DFT results

formula, space group, system, functional, calculated lowest direct band-gap energy E_dir [eV], measured
InAlAsSb, "R3m, no. 160", "(11-20) surface, thickness t = 6.5 Å", PW91, 0.350, -
HfO2, P42/nmc, "(100) surface, 8.8 Å film", r²SCAN, 3.833, "bulk HfO2 (monoclinic, P21/c): smallest direct gap 5.61 eV (powder, 300 K, diffuse reflectance)"
InBP₂, "R3m, no. 160", "(11-20) surface, thickness t = 7.4 Å", rev-vdW-DF2, 0.781, -
PbZnPF, "P4/nmm, no. 129", -, HSE06@PBE, 0.911, -
Ga₂TeSe, "R3m, no. 160", "two-dimensional (2D) nanosheet, number of layers: 2", PBE+rVV10L, 0.889, "GaTe0.5Se0.5 (alloy, monoclinic, C2/m): band gap 1.8 eV (nanostructure, photoluminescence)"
H₄NBr, "P-43m, no. 215", "(110) surface, thickness t = 11.2 Å", PBE+D3, 4.013, -
Ta₂O₅, "Cmmm, no. 65", "(010) surface, thickness t = 6.5 Å", PBE0@PBE, 5.455, "bulk Ta2O5 (Amm2): band gap 4.0 eV (powder, diffuse reflectance)"
Al₃PAs₂, "I-4m2, no. 119", "(100) surface, thickness t = 9.9 Å", PBEsol, 1.077, -
N-melilite La₂Si₃N₄O₃, -, "(100) surface, thickness t = 3.9 Å", r²SCAN, 3.201, -
2H-SnS2, P-3m1, -, revPBE, 1.762, smallest direct gap 2.88 eV (optical measurement)
GaAl₄As₃Sb₂, "R3m, no. 160", "(11-20) surface, thickness t = 8.3 Å", HSE06, 1.923, -
Hf₂SSe₃, "P-3m1, no. 164", "two-dimensional (2D) nanosheet, number of layers: 2", HSE06@PBE, 1.422, "bulk Hf2SSe3 (alloy, P-3m1): band gap 1.35 eV (300 K, optical absorption edge)"
In₂AlP₂As, "P3m1, no. 156", "(11-20) surface, thickness t = 8.3 Å", HSE06@PBE, 2.006, -
chalcopyrite CuGaS₂, "I-42d, no. 122", "(110) surface, thickness t = 11.3 Å", r²SCAN, 1.707, bulk CuGaS2 (I-42d): band gap 2.43 eV
HgTiN₂, "P3m1, no. 156", -, HSE06, 2.061, -
sphalerite ZnSe, -, "(110) surface, thickness t = 10.0 Å", HSE06@PBE, 2.765, bulk ZnSe (F-43m): band gap 2.82 eV